phosphorus oxynitride (PON) in P32, wavelength: 1064 by at 1064 nm, r²SCAN carried to HSE06's gap by Miller's rule => maximum phase-matched d_eff at 1064 nm 0.36 pm/V, nonlinear optical figure of merit d²/n³ for phase matching at 1064 nm 0.02 pm²/V², Kurtz–Perry effective NLO coefficient dKP at a fundamental wavelength of 1064 nm 1.30 pm/V, largest nonlinear optical coefficient d at 1064 nm with all waves polarised in the same direction 1.74 pm/V
PtSnGe in F-43m by GGA-PBEsol => formation energy per atom -0.38 eV per atom
Cu3ZnScTe4 in P-43m by r²SCAN+rVV10 => formation energy per atom -0.44 eV per atom
ThGeTe in P4/nmm by r²SCAN+rVV10 => density ρ 8.79 g/cm^3, atomisation energy per atom 5.42 eV per atom, density of states at the Fermi level 0.18 per eV per atom [expt.: ThGeTe (tetragonal): density = 8.97 g/cm³ (powder, X-ray density)]
InCrO3 in R-3 by r²SCAN+U+rVV10 => calculated smallest direct band-gap energy Eg,dir 2.70 eV
Ba2AsI in R-3m by r²SCAN+rVV10 => atomic volume 41.2 Å³ per atom
KInO in R3m by r²SCAN+rVV10 => formation energy per atom -1.22 eV per atom
IrAl2Si in P63/mmc by r²SCAN => atomic volume 14.9 Å³ per atom
Bi2Te3-type In2Te3 in R-3m by r²SCAN+rVV10 => total magnetic moment per atom 0.00 Bohr magnetons per atom
InSb2O6 in P-31m by r²SCAN => logarithmic moment ω_log of the Eliashberg spectral function at the r2SCAN level 15.3 meV, r2SCAN London penetration depth λL in the clean limit 107 nm, clean-limit coherence length (r2SCAN) 9 nm, Fermi-surface variation of the superconducting energy gap Δ calculated with r2SCAN 33 %, λ⟨ω²⟩ (r2SCAN) 1061 meV²
YAu2ScO4 in P2/m by r²SCAN+rVV10 => density ρ 8.22 g/cm^3, E_compound − E_competing phases 86 meV per atom, atomisation energy per atom 5.89 eV per atom
cesium dititanate (Cs2Ti2O5) in R-3m by r²SCAN+rVV10 => atomic volume 19.5 Å³ per atom
Cs2PtH6 in Fm-3m by r²SCAN+D3 => density ρ 4.41 g/cm^3, E_compound − E_competing phases -100 meV per atom
Ti2Nb2CuGe in F222 by r²SCAN => atomic volume 16.1 Å³ per atom
CaLa2SnO6 in R-3 by r²SCAN => effective hole mass mh* along the direction of largest mass 2.11 m₀, vertical energy spacing from the valence band edge to the next band below 0.43 eV, minimum interband spacing to the next-higher band over near-edge electron states 0.04 eV, smallest energy separation to the next band among states near the valence band maximum 0.29 eV, energy of the lowest opposite-spin conduction state above the conduction band minimum 0.00 eV, energy separation between the VBM and the opposite-spin valence band edge 0.00 eV
LiSrAlH6 in F-43m by r²SCAN (remark: without LO-TO splitting) => top zone-centre optical mode 1667 1/cm
Y2RuGe2 in C2/m, wavelength: 633, thickness: 10 by r²SCAN => plasma energy (minimum over polarisation directions) 1.71 eV, second-highest principal plasma energy divided by the highest 0.90, optical reflectivity at a wavelength of 633 nm 46 %, plasmonic figure of merit −ε′/ε″ at 633 nm 0.00, lightness index L* 72, red–green coordinate a* 3
Cu3TiTe2S2 in Cmm2 by r²SCAN => formation energy per atom -0.58 eV per atom
NbS2Br2 in C2/m by r²SCAN+D4, averaged at 300 K => ⟨mh*⟩ 3.14 m₀
Zr5Sb3P in P63/mcm by GGA-PBEsol => mean linear thermal expansion coefficient at 300 K (full QHA, PBEsol) 10.8 10⁻⁶/K, PBEsol percentage of the other modes' thermal expansion cancelled at 300 K by phonons that stiffen on expansion 0.0 %
Bi2MgTe3I2 in P-3m1 by HSE06 => calculated smallest direct band-gap energy Eg,dir 1.68 eV
CoZnSn2 in P-3m1 by r²SCAN => atomic volume 18.7 Å³ per atom
Sc2SnP in R-3m by r²SCAN => formation energy per atom -1.16 eV per atom
ThPd3 in Pm-3m by r²SCAN => atomic volume 18.5 Å³ per atom
LiBF4 in Cmcm by r²SCAN+rVV10 => atomic volume 9.7 Å³ per atom [expt.: LiBF4 (P3121): volume = 12.67 Å³/atom (200 K, diffraction)]
MgGa2Te2Se2 in P1 by r²SCAN => total magnetic moment per atom 0.00 Bohr magnetons per atom
bismuth niobate (BiNbO4) in I41/amd by r²SCAN => maximum phonon frequency ω_max at the Gamma point (no NAC) 876 1/cm, position of the strongest Raman peak between 700 and 1400 cm⁻¹ 876 1/cm, Raman efficiency of the most intense line between 700 and 1400 cm⁻¹ 339.0 10⁻⁹ per cm and steradian, differential Raman cross-section per unit volume summed over all non-LO lines between 700 and 1400 cm⁻¹ 525.2 10⁻⁹ per cm and steradian, peak area of the strongest Raman mode in the 700–1400 cm⁻¹ region normalized to the area of the entire spectrum 22 % [expt.: BiNbO4 (Pnna): highest zone-centre phonon = 894 cm⁻¹ (powder, Raman scattering at room temperature)]
PtAl in P-6m2 by GGA-PBE => formation energy per atom -0.80 eV per atom [expt.: PtAl (P213): formation enthalpy = -199.9 kJ/mol (quoted from the de Boer and Pretorius compilations)]
IrPtBeB2 in P4/nmm by r²SCAN => formation energy per atom -0.30 eV per atom
Li2CuP2 in I-4m2 by r²SCAN => formation energy per atom -0.51 eV per atom
CsCl-type lithium aluminide by r²SCAN => formation energy per atom -0.09 eV per atom [expt.: LiAl (Fd-3m): formation enthalpy = -13 kcal/mol (298 K)]
cesium metaarsenite (CsAsO2) in C2/c by r²SCAN+rVV10 => atomic volume 21.2 Å³ per atom